DFT results

With DFT (LDA), we obtain for orthorhombic Pb3Bi2S6 (Cmcm) a lattice parameter a of 4.027 Å, a b-axis length of 13.216 Å and a lattice parameter c of 20.347 Å. In experiments on it, a = 4.09, b = 13.58, c = 20.51 Å (diffraction, on the paper's own axes).
With OFR2, we obtain for monoclinic Tl2BiP2S7 (C2/c) a lattice parameter a of 23.105 Å, a b-axis length of 6.674 Å, a lattice parameter c of 18.518 Å and a unit-cell angle β of 120.59 deg.
Calculations on orthorhombic Ba2SiO4 (Pnma) with vdW-DF-cx yield a lattice parameter a of 7.483 Å, a b-axis length of 5.759 Å and a lattice parameter c of 10.184 Å. Experimentally, Ba2SiO4 (Pnma) has a = 7.507, b = 5.811, c = 10.22 Å (powder XRD, on the paper's own axes).
With DFT (r2SCAN), we obtain for defect chalcopyrite HgGa2S4 (I-4) a lattice parameter a of 5.588 Å and a lattice parameter c of 10.260 Å. Measurements on it find a = 5.507, c = 10.23 Å (tetragonal).
Calculations on orthorhombic KCN (Pmmn) with B3LYP yield a lattice parameter a of 4.270 Å, a b-axis length of 6.255 Å and a lattice parameter c of 5.326 Å. Measurements on KCN (Pmmn) find a = 4.192 Å (5 K, neutron powder diffraction, on the paper's own axes).
Calculations on tetragonal HoAu2 (I4/mmm) with vdW-DF2 yield a lattice parameter a of 3.867 Å and a lattice parameter c of 9.302 Å. In experiments on it, a = 3.677, c = 8.94 Å (MoSi2 type).
Calculations on α-CdSO4 with DFT (LDA) yield a lattice parameter a of 6.465 Å, a b-axis length of 4.622 Å and a lattice parameter c of 4.658 Å. Experiment gives it a = 6.558, b = 4.698, c = 4.719 Å (diffraction, on the paper's own axes).
Calculations on inverse spinel CuFe2O4 (Imma) with DFT (PBEsol) yield a lattice parameter a of 5.668 Å, a b-axis length of 5.715 Å and a lattice parameter c of 8.762 Å.
Calculations on triclinic K2Mn(SO4)2·2H2O (P-1) with LAK yield a lattice parameter a of 6.489 Å, a b-axis length of 7.244 Å, a lattice parameter c of 10.697 Å, an α of 72.61 deg, a unit-cell angle β of 74.15 deg and a γ of 70.24 deg.
With vdW-DF3-opt2, we obtain for zinc-blende HgSe a lattice parameter a of 6.199 Å. Experimentally, it has a = 6.08 Å (zincblende).
Calculations on cubic Hf3N4 with revPBE yield a lattice parameter a of 6.772 Å. In the lab, Hf3N4 (I-43d) shows a = 6.701 Å (Th3P4 type).
Calculations on scheelite-type PbWO4 with LAK yield a lattice parameter a of 5.540 Å and a lattice parameter c of 12.212 Å. When PbWO4 (I41/a) is measured, a = 5.46, c = 12.05 Å (stolzite).
Calculations on half-Heusler GdPdBi with AM05 yield a lattice parameter a of 6.668 Å. In the lab, it shows a = 6.691 Å (300 K, powder X-ray diffraction).
Calculations on orthorhombic GdScO3 with BLYP yield a lattice parameter a of 5.824 Å, a b-axis length of 8.104 Å and a lattice parameter c of 5.561 Å. In the lab, it shows a = 5.745, b = 7.931, c = 5.481 Å (orthorhombic perovskite, Pnma setting, powder X-ray diffraction, on the paper's own axes).
With LAK, we obtain for hexagonal P4O10 (R3c) a lattice parameter a of 9.941 Å and a lattice parameter c of 13.363 Å. When it is measured, a = 10.2, c = 13.5 Å (diffraction).
Calculations on rock-salt YbAs with DFT (r2SCAN) yield a lattice parameter a of 5.799 Å. When YbAs (Fm-3m) is measured, a = 5.698 Å (NaCl type).
With DFT (r2SCAN), we obtain for tetragonal KBH4 a lattice parameter a of 4.684 Å and a lattice parameter c of 6.568 Å. Experiment gives it a = 4.684, c = 6.571 Å (low-temperature tetragonal, below 197 K).
With revTPSS, we obtain for Sm2Ti2O5S2 (I4/mmm) a lattice parameter a of 3.833 Å and a lattice parameter c of 22.988 Å. As measured, Sm2Ti2O5S2 (I4/mmm) has a = 3.819, c = 22.964 Å (diffraction).
With SCAN, we obtain for orthorhombic CsPbBr3 a lattice parameter a of 8.423 Å, a b-axis length of 11.766 Å and a lattice parameter c of 8.076 Å. As measured, it has a = 5.874 Å (perovskite, on the paper's own axes).
With revPBE+D3, we obtain for Rb3Ta2AsS11 (Cc) a lattice parameter a of 14.395 Å, a b-axis length of 12.709 Å, a lattice parameter c of 9.496 Å and a unit-cell angle β of 99.02 deg.
With DFT (PBEsol), we obtain for orthorhombic LaRhO3 a lattice parameter a of 5.770 Å, a b-axis length of 7.831 Å and a lattice parameter c of 5.426 Å. Experimentally, it has a = 3.94 Å (perovskite type, on the paper's own axes).
With vdW-DF2, we obtain for CaC2-type LuC2 (I4/mmm) a lattice parameter a of 3.675 Å and a lattice parameter c of 6.123 Å. As measured, it has a = 3.563, c = 5.964 Å (CaC2 type, 297 K, neutron diffraction).
With RPBE, we obtain for tetragonal TiAu2 (I4/mmm) a lattice parameter a of 3.490 Å and a lattice parameter c of 8.696 Å. Experimentally, it has a = 3.419 Å.
Calculations on Mn7SiO12 (I41/acd) with vdW-DF2 yield a lattice parameter a of 9.677 Å and a lattice parameter c of 19.002 Å. When Mn7SiO12 (I41/acd) is measured, a = 9.408, c = 18.668 Å (braunite).